Calculated properties

r2SCAN+rVV10 gives NbCuO₃ (space group C2/m) an average volume per atom of 13 Å³ per atom. Experiment gives NbCuO3 (C2/m) a volume of 13.54 Å³/atom (diffraction).

r2SCAN+D4 predicts that ZrHfS₆ (space group Pm) has an average volume per atom of 21 Å³ per atom.

DFT (r2SCAN) gives La₄GeTe₃ (space group Cmmm) an average volume per atom of 34 Å³ per atom.

DFT (r2SCAN) predicts that Zr3TaN4 (space group P-6m2) has an average volume per atom of 12 Å³ per atom.

DFT (r2SCAN) predicts that Ag16Mg8Ga7AlF56 (space group C2/m) has an average volume per atom of 13 Å³ per atom.

r2SCAN+rVV10 gives Ruddlesden-Popper SnBa₂O₄ an average volume per atom of 16 Å³ per atom. When SnBa2O4 (I4/mmm) is measured, the volume is 16.17 Å³/atom (diffraction).

DFT (r2SCAN) predicts that Gd2Hg (space group I4/mmm) has an average volume per atom of 29 Å³ per atom.

hybrid DFT (HSE06) predicts that Sm₂SrO₄ (space group Fd3̄m) has an average volume per atom of 18 Å³ per atom.

r2SCAN+U predicts that cubic FeSrO₃ has an average volume per atom of 11 Å³ per atom.

DFT (r2SCAN) predicts that Ti2Ni21B6 (space group Fm-3m) has an average volume per atom of 10 Å³ per atom.

r2SCAN+rVV10 predicts that Pb₃₁SrSe₃₂ (space group Pm3̄m) (non-spin-polarized) has an average volume per atom of 29 Å³ per atom.

DFT (r2SCAN) predicts that Nb₅Si₂As (space group I4/mcm) has an average volume per atom of 16 Å³ per atom.